Task: estimate the HSE06 result for CaGe4O9 in C2, No. 5 (+1% biaxial strain in the (010) plane).
Answer: theoretical direct band gap 5.111 eV

Q: What does LDA give for Sc2InY2N5 in I4mm, No. 107?
A: The theoretical direct band gap is 0.212 eV.

Task: estimate the GW (G0W0@HSE06) result for zinc-blende MgSe in F-43m (+0.75% biaxial strain in the (111) plane).
Answer: theoretical direct band gap 4.534 eV
Experimentally, unstrained MgSe (zinc blende, F-43m) has a band gap of 4.05 eV (300 K).

Q: What does HSE06 give for InAl2B2As5 in R3m, No. 160 (+3.38% shear strain between [11-20] and [0001])?
A: The theoretical direct band gap is 0.228 eV.

Task: estimate the evGW0@r2SCAN result for MgCdS2 in R3m (+1% uniaxial strain along [0001]).
Answer: theoretical direct band gap 3.440 eV

Q: What does DSH+SOC give for thortveitite-type Sc2Ge2O7 in C2/m (+1.5% biaxial strain in the (100) plane)?
A: The theoretical direct band gap is 7.928 eV.

Q: What does r²SCAN give for K2NiF4-type Rb2MgF4 in I4/mmm, No. 139 (+2% uniaxial strain along [100])?
A: The theoretical direct band gap is 7.406 eV.

Task: estimate the r²SCAN result for GaAlB3N5 in R3m (at 20 GPa).
Answer: theoretical direct band gap 3.968 eV

Q: What does GW (G0W0@PBEsol) give for LaNbS4 in I41/a?
A: The theoretical direct band gap is 2.325 eV.

Task: estimate the DD-r2SCANH result for Mg2CdZnSe4 in Cm, No. 8.
Answer: theoretical direct band gap 3.240 eV

Q: What does HSE06 give for CaO2 in C2/c, No. 15 (+3% uniaxial strain along [010], other dimensions held)?
A: The theoretical direct band gap is 5.305 eV.

Q: What does PBEsol+D3(BJ) give for RbZn2BO3Cl2 in R32, No. 155?
A: The theoretical direct band gap is 4.194 eV.

Q: What does TASK give for AgBSe2 in I-42d?
A: The theoretical direct band gap is 2.771 eV.

Task: estimate the TASK result for ScAgCr2O8 in I-4m2, No. 119 (at 7.5 GPa).
Answer: theoretical direct band gap 0.795 eV

Q: What does HSE06 give for Na2TlCl3 in Immm, No. 71?
A: The theoretical direct band gap is 4.270 eV, the polycrystalline shear modulus in the Voigt-Reuss-Hill approximation is 8.95 GPa, the Hill-averaged Young's modulus is 23.54 GPa, the Poisson's ratio (Voigt–Reuss–Hill average) is 0.315, the isotropic aggregate VP is 3.010 km/s and the polycrystalline transverse sound velocity is 1.565 km/s.

Task: estimate the evGW@r2SCAN result for Ca4N2ClI in P-6m2, No. 187 (-2% uniaxial strain along [11-20]).
Answer: theoretical direct band gap 4.183 eV

Task: estimate the TPSS result for AlBN2 in P3m1, No. 156.
Answer: theoretical direct band gap 5.009 eV

Task: estimate the HSE06 result for BaBe2P2 in I4/mmm, No. 139.
Answer: theoretical direct band gap 0.973 eV

Q: What does sX-LDA give for Li2BaTiO4 in I-42m, No. 121?
A: The theoretical direct band gap is 6.027 eV.

Q: What does LDA (VWN) give for BeZn2Se3 in P3m1, No. 156 (at 1 GPa)?
A: The theoretical direct band gap is 1.707 eV.

Q: What does LC-ωPBE give for L21 NbFe2Al (+2% biaxial strain in the (110) plane)?
A: The theoretical direct band gap is 5.350 eV, the E(ε) − E(0) is 17.18 meV atom⁻¹ and the average in-plane stress (σxx + σyy)/2 (tensile > 0) is 11.46 GPa.

Q: What does HSE06 give for Y2O2Te in I4/mmm, No. 139?
A: The theoretical direct band gap is 3.039 eV.

Task: estimate the DD-r2SCANH result for RbKBaSrI6 in R3, No. 146.
Answer: theoretical direct band gap 6.597 eV

Task: estimate the HSE06 result for high-pressure delta-V2O5 (+4.5% biaxial strain in the (010) plane).
Answer: theoretical direct band gap 2.856 eV
In experiments on unstrained V2O5 (Pmmn), the smallest direct gap is 2.3 eV (powder, diffuse reflectance).

Q: What does r2SCAN+D3(BJ) give for Ga2Se2S in Cm, No. 8 (-4.5% biaxial strain in the (100) plane) (remark: doubtful)?
A: The theoretical direct band gap is 1.523 eV.

Q: What does HSE06 give for In4GaAs5 in Imm2?
A: The theoretical direct band gap is 0.496 eV.
Experimentally, In0.8Ga0.2As (alloy, zinc blende, F-43m) has a band gap of 0.56 eV (film, 77 K, photoluminescence).

Task: estimate the HSE06 result for Sr2Li2HfSe5 in C2/m.
Answer: theoretical direct band gap 1.875 eV

Task: estimate the HISS result for NaAg2InCl6 in R3, No. 146 (-4.5% biaxial strain in the (0001) plane, other dimensions held).
Answer: theoretical direct band gap 4.190 eV

Q: What does HSE06 give for CsRbLa2O4 in P-6m2, No. 187?
A: The theoretical direct band gap is 4.436 eV.

Q: What does SCAN0 give for Sr2SeH2 in I4/mmm, No. 139?
A: The theoretical direct band gap is 4.207 eV.

Q: What does LDA give for Cd2Mg2SeS3 in C2, No. 5?
A: The theoretical direct band gap is 1.705 eV.

Q: What does HSE06 give for Ga2Al2P3As in R3m, No. 160?
A: The theoretical direct band gap is 2.344 eV.